DFT results

| compound | space group | system | functional | remark | result | expt. |
|---|---|---|---|---|---|---|
| HF + SiH(OH)(SiH3)(OSiH3) → SiF(OH)(SiH3)(OSiH3) + H2 (in water) | - | un-ionized molecules at 1 M in pure water, without explicit solvation | LC-ωPBE-D3(BJ)/SMD//B3LYP-D4 | checked against only a few measurements; the continuum hydrates HF too weakly | Gibbs energy of reaction at 25 °C -120.7 kJ/mol | - |
| amorphous In-Zn oxide (In:Zn = 1:5) | - | O atom (neighbours Zn at 1.95 Å (which has 3 O), Zn at 2.00 Å (4 O), Zn at 2.02 Å (3 O), Zn at 2.06 Å (4 O); 2.53 Å from the defect) at an O vacancy (charge +1; the missing O was bonded to 1 In and 3 Zn; nearest metals Zn at 1.3 Å, Zn at 1.7 Å, Zn at 2.3 Å, In at 2.6 Å and Zn at 3.3 Å) | r2SCAN | a learned potential made the glass; it may ionize in a larger cell; this form is never the stable one in HSE06 | net s spin on the atom (in its PAW sphere) 0.007 electrons; net p spin on the atom (in its PAW sphere) 0.055 electrons | - |
| silicon | - | nearest-neighbor Sn(Si)–N(i) pair, charge -1, Cs symmetry, local vibrational mode: the 2nd highest of 3 | r2SCAN | - | harmonic wavenumber 761 cm-1; harmonic wavenumber (64-site cell, one k-point) 748 cm-1; harmonic wavenumber (¹⁵N in place of ¹⁴N at the defect's N) 742 cm-1; harmonic wavenumber (³⁰Si in place of ²⁸Si at a Si 1.75 Å from the defect's N) 756 cm-1 | - |
| gaseous BF3(PMe3) | - | name: trifluoro(trimethylphosphine)boron | binary-encounter-Bethe (BEB) theory on Hartree-Fock orbitals with an ωB97M-V threshold | not checked against measurements | peak total electron-impact ionization cross section 14.9 Å²; electron energy at the peak of the ionization cross section 92 eV | - |
| CsCl-type ZnZr | - | - | rev-vdW-DF2 | - | volume 18.3 Å³/atom | volume 18.56 Å³/atom (diffraction) |
| amorphous SiN:H containing 20 at.% hydrogen (modeled as Si44N62H26) | - | one H2 molecule, bottleneck of the migration path in one cell (ring of 10 Si, 10 N), centred 1.68 Å from the nearest unperturbed host atom, with a shortest contact of 1.94 Å between H and H | transition-state theory on r²SCAN+rVV10 | not checked against measurements; the glass is a bond-switching model; uncertain by an order of magnitude or more; a real film may be far more permeable | log10 of the permeability in mol/(m s Pa) (that cell's, dilute gas, 25 °C) -22.3; log10 of the permeability in mol/(m s Pa) (that cell's, dilute gas, 200 °C) -18.9; log10 of the permeability in mol/(m s Pa) (that cell's, dilute gas, 400 °C) -17.1 | - |
| a-SiO2 terminated by OH at an areal density of 4.1 nm⁻² | - | band of the C-H stretch of CH2 bonded to C and N (the higher in wavenumber of 2 such; one mode per cell) at the reacting site before the step O-H* + O-Hf(NEtMe)3* → (O)2Hf(NEtMe)2* + HNEtMe (earlier: Hf(NEtMe)4 binds at O-H and loses NEtMe as HNEtMe), cell area 1.5 nm² | rev-vdW-DF2 | such values missed their lab check in r2SCAN+rVV10; one small patch, and a learned potential made the glass | harmonic wavenumber 2921 cm-1 | - |
| lutetium monosilicide | Cmcm, No. 63 | Lu(i) defect | PBEsol + dilute-defect thermodynamics | not checked against measurements | effective formation energy at low temperature (stoichiometric crystal) 6.47 eV | - |
| isolated system of one neutral nickel atom and one neutral gallium atom | - | zero of energy at infinitely separated atoms, lowest electronic state obtained | scalar-relativistic CCSD(T) | not checked against measurements | interaction energy (0.7 Å apart) 434.6 eV; interaction energy (0.8 Å apart) 259.4 eV; interaction energy (0.9 Å apart) 155.8 eV; interaction energy (1 Å apart) 94.87 eV; interaction energy (1.1 Å apart) 57.30 eV; interaction energy (1.2 Å apart) 34.43 eV | - |
| reaction HfI4(g) + SiH4(g) → Hf(SiH3)I3(g) + HI(g) | - | - | ωB97M-V//ωB97X-D3(BJ) | not checked against measurements | reaction enthalpy at 298 K 186.6 kJ/mol; Gibbs energy of reaction at 100 °C and 1 bar 175.3 kJ/mol; Gibbs energy of reaction at 200 °C and 1 bar 172.1 kJ/mol; Gibbs energy of reaction at 300 °C and 1 bar 168.6 kJ/mol; Gibbs energy of reaction at 400 °C and 1 bar 165.0 kJ/mol | - |
| BaTiO3 perovskite | - | Amm2 phase, (001) film biaxially strained by +3%, pseudocubic setting with a ≤ b | r²SCAN+rVV10 | not checked against measurements | lattice constant a 4.126 Å; lattice constant b 4.126 Å; lattice constant c 3.897 Å; volume per formula unit 66.34 Å³; mean bond angle at the anions that join octahedra 169.9 degrees | - |
| 4H-silicon carbide | P63mc, No. 186 | Pt(i) defect, N↑ − N↓ equivalent to 1 μB at q = +1 and 0 μB at q = 0 | HISS | such values missed their lab check | vertical emission energy if radiative (electron capture at charge +1) 1.42 eV; vertical photoionization energy (electron release from charge 0) 2.85 eV; vertical emission energy if radiative (hole capture at charge 0) 0.84 eV; vertical photoionization energy (hole release from charge +1) 2.26 eV | - |
| bare NiSi(010), in the setting Pnma, whose b is the shortest axis | - | C atom (bonded to H, N and C, and to Si of the surface) of intact adsorbed pyridine, coverage 0.89 per nm² | r²SCAN+rVV10 | the thin slab distorts; the surface is metastable, as it has a lower form | bond length C-H 1.10 Å; bond length C-N 1.49 Å; bond length C-C 1.50 Å; bond length C-Si (to the surface) 2.04 Å; height above the adsorbate-free surface's top heavy atom 1.7 Å | - |
| the gas-phase dissociative ionization e⁻ + S(OH)(OiPr) → S(OiPr)⁺ + OH + 2 e⁻ | - | - | CCSD(T)//ωB97X-D3(BJ) | not checked against measurements | thermochemical threshold energy at 0 K 11.56 eV | - |
| a-Al2O3 with an OH site density of 7.2 sites/nm² | - | reaction [C4H12NSi]* + Mo(CO)6 → [C4H12NSi]Mo(CO)5* + CO at a full inhibitor layer of bis(dimethylamino)dimethylsilane (bound by SiMe2(NMe2)2 + H* → SiC4H12N* + C2H7N; 1.8 per nm²), less one molecule per cell,, 10 Pa gas pressure, 1.11 nm² cell | transition-state theory on r²SCAN+rVV10 | not checked against measurements; one patch of a glass that a learned potential made; the slab has a lower form; with estimated vibrations | log10 of the prefactor of the reaction from the adsorbed state in s⁻¹ (250 °C) 12.1; log10 of the rate constant of the reaction from the adsorbed state in s⁻¹ (250 °C) -3.2 | - |
| gas-phase dissociative ionization e⁻ + Te(SiMe3)Cl → Te(SiMe3) + Cl⁺ + 2 e⁻ | - | - | B2GP-PLYP-D3(BJ)//ωB97X-D3(BJ) | not checked against measurements | thermochemical threshold energy at 0 K 15.43 eV | - |
| Ge(001)-2x1:Cl | - | reaction P(SiH3)3(g) + Cl* → P(SiH3)2* + SiH3Cl(g) (exchange with a surface group; the two bonds swap partners) at a surface Ge atom, 2.56 nm² surface cell | transition-state theory on r²SCAN+rVV10 | not checked against measurements | log10 of the rate of crossing the barrier in s⁻¹ (from the gas at 1 Torr, per free site, 300 °C) -4.7; log10 of the rate of crossing the barrier in s⁻¹ (from the gas at 1 Torr, per free site, 400 °C) -4.2; log10 of the rate of crossing the barrier in s⁻¹ (from the gas at 1 Torr, per free site, 500 °C) -3.8; log10 of the rate constant of crossing the barrier in s⁻¹ (from the adsorbed state, 300 °C) 5.2; log10 of the rate constant of crossing the barrier in s⁻¹ (from the adsorbed state, 400 °C) 6.0; log10 of the rate constant of crossing the barrier in s⁻¹ (from the adsorbed state, 500 °C) 6.6 | - |
| the gas-phase dissociative electron attachment e⁻ + SnH3(NH2) → SnH3⁻ + NH2 | - | - | PBE0-D3(BJ)//ωB97X-D3(BJ) | not checked against measurements | thermochemical threshold energy at 0 K 1.19 eV | - |
| a-InGaZnO4 (cooling rate 270 K/ps) | - | Zn atom (bonded to 4 O; 2.47 Å from the defect) at an O vacancy holding two H (charge +2; as one H on metal and a hydroxyl; the missing O was bonded to 1 In, 1 Ga and 2 Zn; nearest metals Ga at 1.8 Å, Zn at 2.1 Å, In at 2.3 Å, Zn at 2.5 Å and Zn at 3.3 Å) | r2SCAN | not checked against measurements; a learned potential made the glass; without the cell's charged background, about 0.2 eV higher per unit of positive charge; with the core hole its sign may differ | initial-state Zn 1s binding-energy shift (relative to its element's mean in the defect-free film) 0.18 eV; initial-state Zn 1s binding-energy shift (relative to the same atom without the defect) -0.04 eV | - |
| the gas-phase dissociation WOCl2⁻ → WOCl + Cl⁻ | - | - | ωB97M-V//ωB97X-D3(BJ) | not checked against measurements | dissociation energy at 0 K 3.11 eV | - |
| a free-standing (111) film of 3 cation layers cut from monoclinic (P21/c) HfO2 | - | with 4 H2O taken up on each face per 49 Å² cell | r²SCAN+rVV10 | not checked against measurements; sensitive to the arrangement of H; the k-mesh can miss a band edge | electron affinity (from the bulk band edge, mean of both faces) 1.73 eV | - |
| WAl5 | P6322, No. 182 | O(i) defect | r2SCAN | - | relaxation volume (216-site supercell) 7.1 Å³; distance from the defect atom to the nearest Al atom 1.83 Å | - |
| β-Ga2O3 film (C2/m phase, (-201) orientation, free-standing, 6 cation layers) | - | Miller indices referred to a 12.2 × 3.0 × 5.8 Å cell, 2×1 surface cell, 2 H2O adsorbed per 45 Å² cell on each surface | r²SCAN+rVV10 | not checked against measurements | mean bond length of O bound to 3 cations (at the surface) 1.89 Å; mean Bader charge of O bound to 3 cations (at the surface) -1.31 e; mean bond length of OH bound to 1 cation (at the surface) 1.80 Å; mean Bader charge of OH bound to 1 cation (at the surface) -0.64 e; mean bond length of OH bound to 3 cations (at the surface) 2.07 Å; mean Bader charge of OH bound to 3 cations (at the surface) -0.66 e | - |
| HCHO adsorbed on Ru(0001), with a full layer of H in fcc hollows | - | coverage 0.99 per nm², intact | rev-vdW-DF2 | not checked against measurements; at best metastable, as a reacted form is lower in r2SCAN+rVV10 | adsorption energy (negative if bound) -0.19 eV | - |